Formula  Space group  System  observed  Theory  Average volume per atom [Å³/atom]
C4O2S4  P2_1/c  at 0.5 GPa  C4O2S4 (P21/c) at ambient pressure: volume 17.27 Å³/atom (293 K, diffraction)  r²SCAN+D3(BJ)-ATM  16.2
MgTl2CdF6  P4/mmm  at 3 GPa  -  PET-MAD-S 1.6 (machine-learned potential)  14.8
orthorhombic CrB  -  -  volume 8.50 Å³/atom (diffraction)  MS-PBEl  8.2
tetragonal BaTiO3  -  -  volume 12.85 Å³/atom (diffraction)  PBEsol  12.7
Cr6Al2GaB6  C2/m  +3% biaxial strain in the (100) plane  -  PET-MAD-S 1.6 (machine-learned potential)  9.7
CdN6  P2_1/c  -  -  rev-vdW-DF2  14.8
CeSF  P4/nmm  -  volume 18.45 Å³/atom (diffraction)  PET-OMat-S (machine-learned potential)  18.4
FeAlSn  I4mm  +2.25% biaxial strain in the (001) plane  -  PBEsol  15.5